Calculated properties

gold cadmium antimonide (AuCdSb) in F-43m, cubic
functional: r²SCAN, from the optical spectrum
plasma energy of the free electrons: 4.72 eV

PdTe5Se3 in P3m1
functional: r²SCAN+rVV10
density: 6.67 g/cm³
energy above competing phases: 30 meV/atom
cohesive energy: 2.88 eV/atom
states at Fermi level: 0.04 per eV per atom

niobium sulfide (Nb9S) in Amm2, orthorhombic
functional: r²SCAN, from the Fermi surface
mean plasma frequency: 4.84 eV

cesium silver gallium telluride (Cs4AgGaTe4) in I222, orthorhombic
functional: DFT-r2SCAN
computed band gap: 2.08 eV

scandium chromium boride (ScCrB4) in P6/mmm, hexagonal
functional: DFT-r2SCAN
density: 4.41 g/cm³
cohesive energy: 6.03 eV/atom
states at Fermi level: 0.275 per eV per atom

V7Pt intermetallic in Im-3m, cubic
functional: phonons alone in r²SCAN, at 300 K
mean free path of electrons at 300 K: 5.8 nm

sodium palladium hydride (NaPdH) in P4/mmm, tetragonal
functional: phonons alone in PBEsol, at 300 K
mean free path of electrons at 300 K: 34.6 nm

uranium molybdenum boride (UMoB2) in Pnma, orthorhombic
functional: DFT-r2SCAN
formation energy: -0.38 eV/atom

RbBeBr3 in R3m
functional: DFT-r2SCAN
formation energy: -1.50 eV/atom

Dy2HgSn2 in P4/mbm
functional: DFT-r2SCAN
volume: 26.0 Å³/atom

iron chromium selenide (FeCr2Se4) in C2/m, monoclinic
functional: DFT-r2SCAN
hole mass in the lightest direction: 1.15 mₑ
hole mass in the heaviest direction: 2.00 mₑ
density-of-states mass of the holes: 3.59 mₑ
holes' distance to the next band at their edge: 0.31 eV
holes' least distance to the next band, among the states near their edge: 0.03 eV
distance from the holes' edge to the other spin's: 0.00 eV

lithium tin selenide (LiSn2Se3) in Cmcm, orthorhombic
functional: anisotropic Eliashberg theory in r²SCAN
superconducting temperature by anisotropic Eliashberg theory in r2SCAN: 8.3 K

Br13Cs2P3Zn10 in Cm, monoclinic
functional: r²SCAN+rVV10
volume: 28.4 Å³/atom

silver manganese chloride (Ag2MnCl4) in Cmmm, orthorhombic
functional: r²SCAN+U+rVV10
computed least direct gap: 2.01 eV

LiMg2Hg2 intermetallic in P4/mbm, tetragonal
functional: r²SCAN, from the optical spectrum
plasma energy of the free electrons: 6.51 eV

ScCuAl intermetallic in P-62m, hexagonal
functional: DFT-r2SCAN
formation energy: -0.49 eV/atom

Li2IrIn intermetallic in F-43m, cubic
functional: DFT-r2SCAN
magnetic moment: 0.00 μB/atom

Ba2ZnSi3 in P-6m2
functional: r²SCAN+rVV10
formation energy: -0.45 eV/atom

K2TlAsS3 in P213
functional: DFT-PBEsol
magnetic moment: 0.00 μB/atom

antimony selenoiodide in Pnma, orthorhombic
functional: r²SCAN+D4
density: 5.58 g/cm³
energy above competing phases: -37 meV/atom
experiment: density = 5.88 g/cm³ (298 K, X-ray)

K2Ga2Al3F13 in C2/m
functional: DFT-HSE06
computed least direct gap: 3.49 eV

titanium nickel hydride (Ti4NiH5) in Imm2, orthorhombic
functional: DFT-r2SCAN
highest vibration at Γ, without the longitudinal shift: 1412 cm⁻¹
lowest optical vibration: 110 cm⁻¹
frequency of H in step with its own copies: 1273 cm⁻¹

cubic sodium selenoantimonate
functional: r²SCAN+rVV10, averaged at 300 K
mean hole mass: 1.22 mₑ

potassium hexachloroniobate(V) in R3, rhombohedral
functional: r²SCAN+rVV10
magnetic moment: 0.00 μB/atom

lanthanum antimonide (La2Sb) in I4/mmm, tetragonal
functional: r²SCAN+rVV10
volume: 32.5 Å³/atom
experiment: volume = 32.32 Å³/atom (diffraction)

sodium platinum antimonide (NaPtSb) in F-43m, cubic
functional: DFT-PBEsol
computed band gap: 0.00 eV

Ba2AuInO5 in P4/mmm
functional: r²SCAN+rVV10
magnetic moment: 0.00 μB/atom

Ba5Zn2Ga3Pb intermetallic in P-6m2, hexagonal
functional: DFT-r2SCAN
plasma energy in r2SCAN: 2.43 eV
resistivity at 300 K of a square wire 8 nm wide in r2SCAN: 65.0 μΩ cm
phonon-limited resistivity at 77 K by Ziman's formula in r2SCAN: 11.98 μΩ cm
rise of the phonon-limited resistivity with temperature at 300 K in r2SCAN: 0.34 % per K
Drude lifetime of the electrons at 300 K in r2SCAN: 14.7 fs
ratio of the highest to the lowest resistivity by direction in r2SCAN: 4.43

LiPt2Cu intermetallic in R3m, rhombohedral
functional: DFT-r2SCAN
magnetic moment: 0.00 μB/atom

ferruccite (sodium tetrafluoroborate)
functional: DFT-HSE06
computed band gap: 10.54 eV

rubidium peroxide in Immm, orthorhombic, start: r²SCAN
functional: GW (G0W0 from r²SCAN)
computed band gap: 4.57 eV

alpha-cadmium sulfate in Pmn2_1, orthorhombic
functional: at 0 K, r²SCAN+rVV10
largest clamped Pockels coefficient r: 1.47 pm/V
largest clamped n³r: 7.7 pm/V
clamped n³r over the permittivity along the field in the best direction: 0.95 pm/V